Calculated properties

[PET-MAD-S 1.6 (machine-learned potential)] alpha-trisilicon tetranitride, ε_[11-20] = +1.6%, uniaxial: volume = 11 Å³ per atom [experiment: unstrained Si3N4 (P31c): volume = 10.49 Å³/atom (diffraction)]
[LDA] SrScSn2Si2 [Amm2], -1.5% biaxial strain in the (001) plane: volume = 22 Å³ per atom
[r2SCAN] monoclinic Ti₅Nb₂NiSi₈ [#6], (001) in-plane biaxial strain of +2%: volume = 15 Å³ per atom
[PBE] orthorhombic TaSi [#65]: volume = 16 Å³ per atom